Calculated properties

When trigonal Mo4Al2CN (P-31m, #162) is calculated with PBEsol, the energy of formation is -0.25 eV per atom.
We ran optPBE-vdW on hexagonal YRu3AlSn (P6/mmm, #191) and found that its density of states within about 0.4 eV of the Fermi level is 1.149 states/eV per atom and its energy relative to the P-6m2 order is -1.905 meV/atom.
We ran HSE06 on AuIn2 (I4/mcm) and found that its density of states within about 0.2 eV of the Fermi level is 0.297 states/eV per atom.
We ran rev-vdW-DF2 on monoclinic GaSb3S3Te3 (Pm, #6) (-1.5% uniaxial strain along [010]) (remark: doubtful) and found that its extinction coefficient at 589 nm is 3.790.
We ran PBEsol on rhombohedral Rb2K2CdP2 (R-3m, #166) and found that its bulk modulus is 16 GPa.
We ran r2SCAN on rhombohedral ZrTi2MoN4 (R3m, #160) (-0.5% biaxial strain in the (0001) plane) and found that its volume is 10.2 Å³ per atom.
When orthorhombic Be2AsN3 (Cmc21, #36) is calculated with HSE06, the volume is 8.5 Å³ per atom.
We ran PBEsol on tetragonal Gd2BiO2 (I4/mmm, #139) (+4.5% shear strain between [100] and [001]) and found that its density of states within about 0.2 eV of the Fermi level is 0.140 states/eV per atom, its spin polarisation near the Fermi level is -10.86 %, its largest spin moment on one atom is 6.829 μB, its energy relative to the unstrained cell is 3.315 meV/atom and its shear stress is 1.167 GPa.
In the lab, CoZn13 (C2/m) shows a = 13.306, b = 7.535, c = 4.992 Å (on the paper's own axes). We ran PBEsol on monoclinic CoZn13 (C2/m, #12) and found that its density is 7.906 g/cm³, its mean distance to the nearest neighbour is 2.510 Å, its lattice constant a is 10.56 Å, its lattice constant b is 7.421 Å, its lattice constant c is 4.966 Å and its β of the conventional cell is 101.1 °.
We ran r2SCAN+rVV10 on trigonal Sr2TeI2 (P-3m1, #164) and found that its volume is 42.2 Å³ per atom.
We ran rVV10 on triclinic C26H26S2 (P-1, #2) (at 2 GPa) (remark: doubtful: the cell isn't fully relaxed; without LO-TO splitting) and found that its top optical phonon is 3149 cm⁻¹.
When monoclinic C16H6Cl2N4 (P21/c, #14) (at 3 GPa) is calculated with HSE06+D3(BJ), the mean electron mass is 1.74 electron masses.
We ran r2SCAN on trigonal PbCd5S4Se2 (P3m1, #156) and found that its hole mass (harmonic mean over directions) is 0.449 m_e.
We ran PBE0 on Mg2CuGaSe4 (I-4) (at 6 GPa) and found that its calculated smallest direct gap is 3.251 eV.
We ran HSE06 on tetragonal Hg2Pb3S4Se (I-4m2, #119) and found that its density is 6.328 g/cm³, its mean distance to the nearest neighbour is 2.706 Å, its lattice constant a is 4.443 Å, its lattice constant c is 32.70 Å and its mean distance from the Pb site to its 4 nearest neighbours is 2.875 Å.
We ran mBEEF on tetragonal LaCoGe (P4/nmm, #129) and found that its net moment is 0.15 μB per atom.
We ran PBEsol on orthorhombic MnSnPb (Ima2, #46) and found that its density is 10.32 g/cm³, its mean distance to the nearest neighbour is 2.796 Å, its lattice constant a is 5.455 Å, its lattice constant b is 6.708 Å, its lattice constant c is 6.696 Å and its mean distance from the Mn site to its 10 nearest neighbours is 2.824 Å.
When rhombohedral Sb3AsP12 (R3m, #160) is calculated with LDA (remark: doubtful: it includes the strain energy of another functional's geometry), the energy of formation is 0.18 eV per atom.
When Ba2CaF6 (I4/mmm) is calculated with PBEsol, the mean electron mass is 0.57 electron masses.
When PdAu2In (P3m1) (-1.5% uniaxial strain along [11-20]) is calculated with r2SCAN, the density of states within about 0.2 eV of the Fermi level is 0.355 states/eV per atom, the mean Fermi velocity is 7.662 10⁵ m/s, the energy relative to the unstrained cell is -0.487 meV/atom and the uniaxial stress, positive in tension is 0.194 GPa.
We ran PBEsol on rhombohedral SrTiH4 (R-3m, #166) (at 4 GPa) (remark: without LO-TO splitting) and found that its top optical phonon is 1607 cm⁻¹.
We ran HSE06 on cubic LuNiZn4 (F-43m, #216) and found that its calculated band gap is 0.00 eV.
We ran PET-OMAD-S+D3(BJ) (machine-learned potential) on monoclinic KBe2F5 (C2, #5) (-0.5% uniaxial strain along [001]) and found that its volume is 12.7 Å³ per atom.
We ran HSE06 on orthorhombic Nb3Mo13 (Amm2, #38) (-1.6% biaxial strain in the (001) plane) and found that its density of states within about 0.4 eV of the Fermi level is 0.421 states/eV per atom, its energy relative to the unstrained cell is 11.18 meV/atom and its mean in-plane stress, positive in tension is -7.623 GPa.